Experimentally, unstrained HfO2 (phase not stated) has a smallest direct gap of 5.9 eV. According to WC, t-HfO2 (+2% biaxial strain in the (110) plane) has a calculated minimum vertical band gap of 4.480 eV. According to DFT-r2SCAN, InSn [Cmme] has a volume per atom of 27.0 Å³ per atom. According to MACE-MPA-0 (machine-learned potential), VWSi4 [F222] (remark: without LO-TO splitting) has a highest-frequency Γ mode without LO–TO splitting of 412 cm^-1. Experiment gives InGaP2 (alloy, F-43m) a band gap of 1.9 eV (295 K). At the DFT-HSE06 level, CuAu-ordered InGaP2 [P-4m2] shows a calculated minimum vertical band gap of 1.792 eV. In the lab, LaAl2Ge2 (P-3m1) shows a volume of 22.43 Å³/atom (diffraction). At the DFT-PBEsol level, LaAl2Ge2 [P-3m1] shows a volume per atom of 22.1 Å³ per atom. According to SevenNet-l3i5 (machine-learned potential), Mg5ZnO6 [C2/m] (+0.75% biaxial strain in the (010) plane) has a volume per atom of 9.8 Å³ per atom. According to r2SCAN+rVV10, a sheet of Mo2SSe3 (remark: doubtful) has an ionization energy of 5.86 eV. According to DFT-PBEsol, Mg3Zn5O8 [P3m1] (P3m1 order with 25% unlike pairs) has a volume per atom of 11.9 Å³ per atom. At the PET-OMat-S (machine-learned potential) level, RuWCN [P-6m2] (at 12 GPa) shows a volume per atom of 9.9 Å³ per atom. At the DFT-HSE06 level, HfZrTi2O8 [C222] shows a calculated minimum vertical band gap of 3.780 eV. According to DFT-PBEsol, MnSnTa2O8 [C2/m] (spins alternating (110) planes) has a net magnetization of 0.00 μB per atom. According to rev-vdW-DF2, RuCuNb2 [P4/mmm] has a volume per atom of 15.5 Å³ per atom. At the DFT-PBEsol level, CoAuGeSi [Pmn21] shows a volume per atom of 14.6 Å³ per atom. According to SevenNet-0 (machine-learned potential), InGa2BN4 [Cm] has a formation energy from the elements of -0.24 eV per atom. At the PET-OMAD-S (machine-learned potential) level, LiAlW2O8 [P2] (-0.75% biaxial strain in the (100) plane) shows an E_strained − E_unstrained of 0.993 meV per atom and a direction-averaged in-plane stress σip (positive for tension) of -2.121 GPa. At the MACE-MPA-0 (machine-learned potential) level, La2NiS4 [I4/mmm] shows a volume per atom of 22.7 Å³ per atom. When InN (F-43m) is measured, the band gap is 0.61 eV (zincblende, direct). At the DFT-HSE06 level, cubic InN shows a calculated minimum vertical band gap of 0.388 eV. According to DFT-PBEsol, RbGaO2 [Fd-3m] (+2% biaxial strain in the (001) plane) has a volume per atom of 18.4 Å³ per atom. According to DFT (LDA), alumotantite (AlTaO4) (+0.5% biaxial strain in the (001) plane) has a hole eff. mass (directional harmonic avg.) of 1.418 m₀. Measurements on Zr0.5Ti0.5O2 (alloy, Pbcn) find a band gap of 3.65 eV (diffuse reflectance at room temperature). At the PBE0 level, ordered Zr0.5Ti0.5O2 [I-4m2] shows a calculated minimum vertical band gap of 4.738 eV. According to DFT-PBE, Heusler Co2MnGa [Fm-3m] has a B0 of 192 GPa. At the PET-OMAD-S (machine-learned potential) level, Zr3SSe4Te [P3m1] (remark: doubtful: it includes the strain energy of another functional's geometry) shows a formation energy from the elements of -1.31 eV per atom. In the lab, Ga0.5Al0.5N (alloy, P63mc) shows an electronic permittivity of 4.4 (film, in the basal plane, infrared ellipsometry). At the DFT-PBEsol level, CuAu-ordered Ga0.5Al0.5N shows a lowest ω_opt(Γ) (< 0 if imaginary) of 251.5 cm^-1 and an orientationally averaged electronic relative permittivity εr,∞ of 5.186. According to MACE-MPA-0 (machine-learned potential), Ba2TiRuO6 [P4/mmm] has a formation energy from the elements of -2.55 eV per atom. As measured, SnTe (Fm-3m) has a band gap of 0.18 eV. According to SCAN, rock salt SnTe has a calculated energy gap of 0.00 eV. At the CHGNet 0.3.0+D3(BJ) (machine-learned potential) level, InAl5N6 [P3m1] (at 5 GPa) shows a volume per atom of 10.9 Å³ per atom. According to DFT-PBE, ZrN [P-6m2] (remark: doubtful: it includes the strain energy of another functional's geometry) has an E − E(NiAs-type) of 38.06 meV per atom. At the DFT-PBE level, antifluorite Rb2Se shows a lowest ω_opt(Γ) (< 0 if imaginary) of 75.19 cm^-1. At the PBE+D3(BJ) level, ordered ScCl1.5Br1.5 [R3] shows a volume per atom of 28.0 Å³ per atom. At the rev-vdW-DF2 level, Mn3Ni3AsP2 [P-6] shows a calculated energy gap of 0.00 eV. At the DFT-PBEsol level, a two-dimensional structure of CdBr2 (+0.75% biaxial strain in its plane) shows an ionization energy of 7.22 eV. According to rev-vdW-DF2, ordered Sn0.5Ge0.5S [Cmc21] has a ρ of 4.563 g/cc, an average nearest-neighbour interatomic distance of 2.485 angstrom, an a-axis lattice constant of 5.656 angstrom, a length of lattice vector b of 5.749 angstrom, a c lattice constant of 11.43 angstrom and an average S-site bond length (first coordination sphere) of 2.513 angstrom.